According to DFT-PBE, Ga3TiO6 (space group R3) (remark: doubtful) has a N(E) within ~0.4 eV of EF of 0.321 states/eV per atom and a spin polarization P close to the Fermi level of 90.92 %. According to DFT-PBE, the (11-20) ordered Ga0.5Al0.5N surface (space group P3m1) (thickness t = 7.9 Å) has an electron affinity χ of 3.64 eV. According to DFT-PBE, neutral manganese on the silicon site in D03 Mn3Si (calculated in a cell of 32 atoms) (remark: doubtful) has a N(E) within ~0.4 eV of EF of 0.926 states/eV per atom, a spin polarization P close to the Fermi level of 74.12 %, a net μ_spin per cell of 10.99 Bohr magnetons and a maximum site-projected spin moment of 2.510 Bohr magnetons. According to DFT-PBE, a (111) slab of Mg2Si (thickness ≈ 15 Å) has a calculated energy band gap of 0.45 eV. According to r2SCAN+D3(BJ), ordered MoS0.75Se1.25 (space group P3m1) has a lattice parameter along the a axis of 3.251 Å and a length of lattice vector c of 25.52 Å. According to DFT (LDA), LaYAl4 (space group I-4m2) has a N(E) within ~0.4 eV of EF of 0.571 states/eV per atom. According to DFT-PBE, an iron atom occupying a cobalt lattice site in HfCo2Si2 (space group I4/mmm) (with 10% iron) has a N(E) within ~0.4 eV of EF of 0.546 states/eV per atom. According to DFT (LDA), H4CdZnO4 (space group P2/m) has a calculated direct gap Eg,dir of 1.933 eV. At the DFT-r2SCAN level, YNbO4 (space group P2/c) shows a calculated direct gap Eg,dir of 4.089 eV. Experimentally, YNbO4 (C2/c) has a band gap of 4.4 eV (transmittance). At the DFT-PBEsol level, the (10-10) ordered Ta0.5Nb0.5N surface (space group P-3m1) (thickness t = 10.0 Å) shows a vacuum work function of 4.30 eV. According to PET-OMat-S (machine-learned potential), the (001) surface of SrSi2 (space group P4332) (9.7 Å film) has a surface energy γ of 0.70 J m-2. At the DFT-PBE level, AlGa4AsP2Sb2 (space group Cm) shows an average volume per atom of 24.8 Å³ per atom. According to PBE+D3(BJ), Cs4Si2AsP3 (space group Cm) has a calculated energy band gap of 1.18 eV. According to DFT-PBE, a boron atom occupying a carbon lattice site (site 2 of 2) in Pb3C2Ge (space group P3m1) (with 25% boron) has a N(E) within ~0.4 eV of EF of 0.259 states/eV per atom. According to DFT-r2SCAN, the (1 1 0) chalcopyrite MgSiAs2 surface (thickness t = 8.4 Å) (remark: doubtful: it includes the strain energy of another functional's geometry) has a surface energy γ of 0.75 J m-2. According to DFT-r2SCAN, a neutral nitrogen vacancy defect (site 2 of 2) in MoTaN2 (space group P-3m1) (32-atom supercell, referenced to the pure elements) (remark: doubtful: it includes the strain energy of another functional's geometry) has a defect formation enthalpy ΔHf of 2.69 eV.